Within PET-OMat-S (machine-learned potential), covellite CuS (P63/mmc) is found to have a volume of 17.1 Å3/atom. In experiments on it, the volume is 17.01 Å³/atom (diffraction).
ScAlZnO4 (#160) was studied in WC, where its volume equals 10.8 Å3/atom.
SnSi (#44) was studied in GFN1-xTB (tight binding), where its volume equals 28.6 Å3/atom.
Cs2AgTaS4 (#70) was studied in MACE-MPA-0 (machine-learned potential), where its volume equals 34.5 Å3/atom. In experiments on Cs2AgTaS4 (Fddd), the volume is 32.40 Å³/atom (diffraction).
KFe2As2 (#139) was studied in PET-OMat-S (machine-learned potential), where its volume equals 20.0 Å3/atom.
Hf2GeSiO8 (#12) was studied in r²SCAN, where its volume equals 10.5 Å3/atom.
Pb2SeSO6 (Pm) was studied in SevenNet-l3i5 (machine-learned potential), where its volume equals 16.2 Å3/atom.
Within PET-OMat-S (machine-learned potential), Nb2WCrN2 (#99) is found to have a volume of 12.0 Å3/atom.
Within GGA-PBEsol, CsH2AsO4 (P21/m) is found to have a volume of 15.4 Å3/atom. When CsH2AsO4 (Fdd2) is measured, the volume is 15.72 Å³/atom (diffraction).
Within WC, beta-Si3N4 (P63/m) is found to have a volume of 10.6 Å3/atom. In the lab, it shows a volume of 10.40 Å³/atom (295 K, diffraction).
B2 KBr was studied in GGA-PBE, where its volume equals 33.0 Å3/atom. Experimentally, KBr (Fm-3m) has a volume of 35.69 Å³/atom (diffraction).
Within LDA, InGa2Al3N6 (#8) is found to have a volume of 11.3 Å3/atom.
Pb4TeS3 (#221) was studied in GGA-PBE, where its volume equals 29.7 Å3/atom.
SnPtS4 (#10) was studied in PBE+D3(BJ), where its volume equals 20.0 Å3/atom.
rock-salt InN was studied in MACE-MPA-0 (machine-learned potential), where its volume equals 12.9 Å3/atom. Experimentally, InN (P63mc) has a volume of 15.39 Å³/atom (diffraction).
Within revPBE, La2NiO4 (#69) (remark: doubtful) is found to have a volume of 14.8 Å3/atom. When La2NiO4 (Cmce) is measured, the volume is 13.47 Å³/atom (diffraction).
CsHfBr3 (#194) was studied in PET-OMat-S (machine-learned potential), where its volume equals 34.7 Å3/atom.
RhCuF8 (Imm2) was studied in LDA, where its volume equals 11.5 Å3/atom.
Mg2CdZnSO3 (Pm) was studied in LDA, where its volume equals 14.5 Å3/atom.
Nb3Mo4 (C2/m) was studied in PET-MAD-S 1.6 (machine-learned potential), where its volume equals 16.7 Å3/atom.
marcasite-type CrSb2 was studied in MACE-MPA-0 (machine-learned potential), where its volume equals 22.9 Å3/atom. Measurements on CrSb2 (Pnnm) find a volume of 22.59 Å³/atom (diffraction).
Within PET-OMat-S (machine-learned potential), CuAu-type InGaAs2 is found to have a volume of 26.7 Å3/atom.
Al3GaAs2Sb2 (Pm) was studied in PET-MAD-S 1.6 (machine-learned potential), where its volume equals 26.0 Å3/atom.
TaWC2 (P-6m2) was studied in PET-OMat-S (machine-learned potential), where its volume equals 11.0 Å3/atom.
Within PET-MAD-S 1.6+D3(BJ) (machine-learned potential), In2GaAs2Sb (#44) is found to have a volume of 28.1 Å3/atom.
Within MACE-MPA-0 (machine-learned potential), Mg7ZnS8 (P3m1) is found to have a volume of 22.8 Å3/atom.
TiNbO4 (#119) was studied in CHGNet 0.3.0 (machine-learned potential), where its volume equals 12.6 Å3/atom.
Ag2GeS3 (Cmc21) was studied in GGA-PBEsol, where its volume equals 21.5 Å3/atom. When Ag2GeS3 (Cmc21) is measured, the volume is 22.06 Å³/atom (diffraction).
Within r²SCAN, Rb2SiBrI5 (#107) is found to have a volume of 39.9 Å3/atom.
Within GGA-PBEsol, γ-LiAlO2 is found to have a volume of 10.5 Å3/atom. When it is measured, the volume is 10.43 Å³/atom (345 K, diffraction).
RbAu5 (#191) was studied in LDA (remark: doubtful: the k-mesh, or the interpolation on it, may be too coarse), where its volume equals 20.9 Å3/atom. Experiment gives it a volume of 21.30 Å³/atom (diffraction).
NiRuSi4 (P4/mmm) was studied in SevenNet-0 (machine-learned potential), where its volume equals 14.3 Å3/atom.